DFT results

## monoclinic Al<sub>3</sub>As<sub>2</sub>Sb (Cm)
PBE results
theoretical VBM–CBM gap: 0.6 eV

## InS, isolated sheet, isotropic in-plane strain of +1.5%
MS2 results
theoretical VBM–CBM gap: 2.1 eV

## rhombohedral Li<sub>5</sub>NCl<sub>2</sub> (R-3m), uniaxial strain ∥ [1-100]: +0.75%
HSE06 results
theoretical VBM–CBM gap: 3.1 eV

## tetragonal GaP (I4mm), at 1.5 GPa
optB88-vdW results
theoretical VBM–CBM gap: 0.0 eV
lab value: GaP (F-43m) at ambient pressure: band gap = 2.35 eV (an indirect gap, at 1.3 K)

## tetragonal MnCr<sub>2</sub>O<sub>4</sub> (I4<sub>1</sub>md), +1.5% isotropic strain within the (100) plane
HSEsol results
theoretical VBM–CBM gap: 3.8 eV
lab value: unstrained MnCr2O4 (Fd-3m): band gap = 2.5 eV (single crystal, 10 K, optical conductivity onset from reflectivity)

## WC-type NbN, at 4 GPa
PBEsol results
theoretical VBM–CBM gap: 0.0 eV
lab value: NbN (Fm-3m) at ambient pressure: band gap = 0 eV (a metal, no gap)

## Y2ZnSe4 (P3m1), at 1.5 GPa
PBE results
theoretical VBM–CBM gap: 0.4 eV

## LuNi5 (P6/mmm), +2.4% biaxial strain in the (11-20) plane
LDA results
theoretical VBM–CBM gap: 0.0 eV

## beta-PbO, Pca2_1 starting structure
LDA results
theoretical VBM–CBM gap: 1.9 eV
lab value: band gap = 2.8 eV (massicot (β), approximate value)

## rhombohedral MgZn<sub>4</sub>S<sub>5</sub> (R3m), uniaxial strain ∥ [11-20]: -2.4%
PBE0 results
theoretical VBM–CBM gap: 4.1 eV

## beta-GaSe
GW (G0W0 from PBEsol) results
theoretical VBM–CBM gap: 1.6 eV
lab value: band gap = 2.04 eV (hexagonal)

## tetragonal ZnIn<sub>2</sub>Se<sub>4</sub> (I-4), +2% isotropic strain within the (001) plane
PBE results
theoretical VBM–CBM gap: 1.0 eV
lab value: unstrained ZnIn2Se4 (defect chalcopyrite, I-4): band gap = 1.82 eV (298 K)